{"compound": "L12 Al3Sc", "space_group": "Pm-3m", "method": "PBE", "elastic constant C44 [GPa]": 69.54, "Poisson's ratio (Hill average)": 0.189, "longitudinal speed of sound in a polycrystal [km/s]": 7.673, "transverse speed of sound in a polycrystal [km/s]": 4.754, "elastic Debye temperature [K]": 603.4, "lab value": "Poisson's ratio 0.201"}
{"compound": "Cu3Au-type TiZn3", "method": "PBE", "elastic constant C44 [GPa]": 88.07, "Poisson's ratio (Hill average)": 0.284, "longitudinal speed of sound in a polycrystal [km/s]": 5.149, "transverse speed of sound in a polycrystal [km/s]": 2.828, "elastic Debye temperature [K]": 380.9}
{"compound": "TaNb3N4", "space_group": "P-6m2", "method": "PET-OMAD-S (machine-learned potential)", "elastic constant C44 [GPa]": 187.7}
{"compound": "rhombohedral GeHfO6Zn2", "space_group": "R3", "method": "MACE-MPA-0 (machine-learned potential)", "elastic constant C44 [GPa]": 84.43}
{"compound": "Rh2Cu3Al3", "space_group": "P-6m2", "method": "SevenNet-l3i5 (machine-learned potential)", "elastic constant C44 [GPa]": 15.18}
{"compound": "rhombohedral InLiTe2", "space_group": "R3m", "method": "MACE-MPA-0 (machine-learned potential)", "elastic constant C44 [GPa]": 8.81}
{"compound": "tetragonal CoMn3", "space_group": "P4/mmm", "method": "PET-OMat-S (machine-learned potential)", "elastic constant C44 [GPa]": 100.1, "Poisson's ratio (Hill average)": 0.307, "longitudinal speed of sound in a polycrystal [km/s]": 5.293, "transverse speed of sound in a polycrystal [km/s]": 2.793, "elastic Debye temperature [K]": 407.1}
{"compound": "trigonal CdHgSeTe", "space_group": "P3m1", "method": "MACE-MPA-0 (machine-learned potential)", "elastic constant C44 [GPa]": 11.17, "Poisson's ratio (Hill average)": 0.342, "longitudinal speed of sound in a polycrystal [km/s]": 2.899, "transverse speed of sound in a polycrystal [km/s]": 1.422, "elastic Debye temperature [K]": 147.3}
{"compound": "trigonal MgSSe2Sn2", "space_group": "P-3m1", "method": "PET-OMat-S (machine-learned potential)", "elastic constant C44 [GPa]": 35.76, "Poisson's ratio (Hill average)": 0.300, "longitudinal speed of sound in a polycrystal [km/s]": 4.223, "transverse speed of sound in a polycrystal [km/s]": 2.256, "elastic Debye temperature [K]": 257.5}
{"compound": "rhombohedral NPV2", "space_group": "R-3m", "method": "PET-OMat-S (machine-learned potential)", "elastic constant C44 [GPa]": 85.40, "Poisson's ratio (Hill average)": 0.349, "longitudinal speed of sound in a polycrystal [km/s]": 7.510, "transverse speed of sound in a polycrystal [km/s]": 3.615, "elastic Debye temperature [K]": 540.2}
{"compound": "Sc2TiS4Cl2", "space_group": "I4/mmm", "method": "PET-OMat-S (machine-learned potential)", "elastic constant C44 [GPa]": 10.70, "Poisson's ratio (Hill average)": 0.282, "longitudinal speed of sound in a polycrystal [km/s]": 5.780, "transverse speed of sound in a polycrystal [km/s]": 3.183, "elastic Debye temperature [K]": 344.2}
{"compound": "trigonal GaInO6Sc2", "space_group": "P-3m1", "method": "SevenNet-l3i5 (machine-learned potential)", "elastic constant C44 [GPa]": 58.21, "Poisson's ratio (Hill average)": 0.374, "longitudinal speed of sound in a polycrystal [km/s]": 6.558, "transverse speed of sound in a polycrystal [km/s]": 2.946, "elastic Debye temperature [K]": 424.8}
{"compound": "InBPSb", "space_group": "R3m", "method": "PET-OMat-S+D3(BJ) (machine-learned potential)", "elastic constant C44 [GPa]": 33.68, "Poisson's ratio (Hill average)": 0.253, "Vickers hardness (empirical estimate) [GPa]": 6.399, "longitudinal speed of sound in a polycrystal [km/s]": 4.894, "transverse speed of sound in a polycrystal [km/s]": 2.813, "elastic Debye temperature [K]": 334.1}
{"compound": "Hg3ZnTe4", "space_group": "P-4m2", "method": "LDA", "elastic constant C44 [GPa]": 24.13, "Poisson's ratio (Hill average)": 0.346, "longitudinal speed of sound in a polycrystal [km/s]": 3.050, "transverse speed of sound in a polycrystal [km/s]": 1.480, "elastic Debye temperature [K]": 156.1}
{"compound": "hexagonal CdTe", "space_group": "P63/mmc", "method": "PET-OMAD-S (machine-learned potential)", "elastic constant C44 [GPa]": 3.20}
{"compound": "hexagonal Fe3Mn3ScSn6", "space_group": "P6mm", "method": "SevenNet-0 (machine-learned potential)", "elastic constant C44 [GPa]": 26.01}
{"compound": "B2 AlRu", "method": "PBEsol", "elastic constant C44 [GPa]": 136.9, "Poisson's ratio (Hill average)": 0.279, "longitudinal speed of sound in a polycrystal [km/s]": 6.804, "transverse speed of sound in a polycrystal [km/s]": 3.770, "elastic Debye temperature [K]": 528.7, "lab value": "Poisson's ratio 0.28 (polycrystal, experimental column of Table 8)"}
{"compound": "trigonal CHf2MoN2", "space_group": "P3m1", "method": "PET-MAD-S 1.6 (machine-learned potential)", "elastic constant C44 [GPa]": 139.1, "Poisson's ratio (Hill average)": 0.280, "longitudinal speed of sound in a polycrystal [km/s]": 5.669, "transverse speed of sound in a polycrystal [km/s]": 3.134, "elastic Debye temperature [K]": 461.9}
{"compound": "Hg2ZnSTe2", "space_group": "P3m1", "system": "on the lattice of Cd2ZnSTe2", "method": "PBE", "elastic constant C44 [GPa]": 13.40, "Poisson's ratio (Hill average)": 0.381, "longitudinal speed of sound in a polycrystal [km/s]": 2.876, "transverse speed of sound in a polycrystal [km/s]": 1.263, "elastic Debye temperature [K]": 135.6}
{"compound": "tetragonal N6Sc5Y", "space_group": "P4/mmm", "method": "PET-OMat-S+D3(BJ) (machine-learned potential)", "elastic constant C44 [GPa]": 151.2, "Poisson's ratio (Hill average)": 0.188, "longitudinal speed of sound in a polycrystal [km/s]": 9.192, "transverse speed of sound in a polycrystal [km/s]": 5.696, "elastic Debye temperature [K]": 821.2}
{"compound": "TlAlSb2", "space_group": "P-4m2", "method": "vdW-DF-cx", "elastic constant C44 [GPa]": 25.93, "Poisson's ratio (Hill average)": 0.297, "longitudinal speed of sound in a polycrystal [km/s]": 3.412, "transverse speed of sound in a polycrystal [km/s]": 1.834, "elastic Debye temperature [K]": 188.9}
{"compound": "rhombohedral C2N2Ti3V", "space_group": "R-3m", "method": "PET-OMAD-S (machine-learned potential)", "elastic constant C44 [GPa]": 198.8}
{"compound": "hexagonal AlC2W3", "space_group": "P63/mmc", "method": "PET-OMat-S (machine-learned potential)", "elastic constant C44 [GPa]": 117.9}
{"compound": "tetragonal Cl2F2K2Mg", "space_group": "I4/mmm", "method": "PET-MAD-S 1.6 (machine-learned potential)", "elastic constant C44 [GPa]": 8.48}